Ca1 In4 Mn1 O8 in No. 160 by r2SCAN+U -> V/N 13.7 Å^3/atom
As3 P3 Sc10 in No. 189 by r2SCAN -> V/N 18.7 Å^3/atom
HoCuW2O8 in P2/c by r2SCAN -> V/N 12.1 Å^3/atom [measured: volume = 12.17 Å³/atom (diffraction)]
Na2MgCoF7 in Imma by r2SCAN+U -> V/N 12.2 Å^3/atom
Ca3 Cu3 Rh1 in No. 12 by r2SCAN -> V/N 21.3 Å^3/atom
Ag1 Hg2 I5 in No. 1 by r2SCAN+rVV10 -> V/N 38.6 Å^3/atom
Tl2Pb2US6 in C2/m by r2SCAN+rVV10 -> V/N 28.9 Å^3/atom
K2 Pu1 Te6 Th2 in No. 12 by r2SCAN+rVV10 -> V/N 39.7 Å^3/atom